Simulation summary

## GeSi5C2 (P3m1), (11-20) surface, 8.4 Å film
HSEsol results
calculated smallest direct gap: 0.685 eV

## W<sub>2</sub>S<sub>3</sub>Te (C2/m, no. 12), sheet, 3 monolayers
HISS results
calculated smallest direct gap: 1.949 eV
hole mass (harmonic mean over directions): 0.643 m_e

## TlAsTe<sub>2</sub> (R3m, no. 160), (11-20)-oriented surface, 6.2 Å thin film
HSE06 results
calculated smallest direct gap: 1.147 eV

## Cd<sub>4</sub>ZnS<sub>4</sub>Se (R3m, no. 160), (11-20)-oriented surface, 6.1 Å thin film
HSE06 results
calculated smallest direct gap: 2.716 eV

## Bi<sub>3</sub>AsS<sub>3</sub> (P2<sub>1</sub>/m, no. 11), (010)-oriented surface, 10.3 Å thin film
LDA results
calculated smallest direct gap: 0.313 eV

## InGa<sub>2</sub>As<sub>3</sub> (C2, no. 5), (100)-oriented surface, 12.3 Å thin film
HSE06 results
calculated smallest direct gap: 1.436 eV

## PtBiSe (P2<sub>1</sub>3, no. 198), (001)-oriented surface, 6.4 Å thin film
HSE06 results
calculated smallest direct gap: 0.803 eV

## CdHg<sub>4</sub>S<sub>2</sub>Se<sub>3</sub> (Imm2, no. 44)
HSE06 results
calculated smallest direct gap: 0.326 eV

## RbSrSb (P4/nmm, no. 129), (100)-oriented surface, 11.2 Å thin film
HSEsol results
calculated smallest direct gap: 1.502 eV

## MgPb<sub>2</sub>S<sub>2</sub>Se (P-3m1, no. 164)
r2SCAN+rVV10 results
calculated smallest direct gap: 1.174 eV

## TeO<sub>2</sub> (tellurium dioxide) (Fdd2, no. 43), (100)-oriented surface, 9.7 Å thin film
GGA-PBEsol results
calculated smallest direct gap: 2.929 eV
experiment: bulk TeO2 (alpha-TeO2 (paratellurite), P41212): smallest direct gap = 3.79 eV (powder, diffuse reflectance spectroscopy)

## SrCu<sub>2</sub>SiS<sub>4</sub> (I-42m, no. 121), (100)-oriented surface, 6.1 Å thin film
GGA-PBEsol results
calculated smallest direct gap: 1.531 eV
experiment: bulk SrCu2SiS4 (P31): smallest direct gap = 3.4 eV (powder, diffuse reflectance)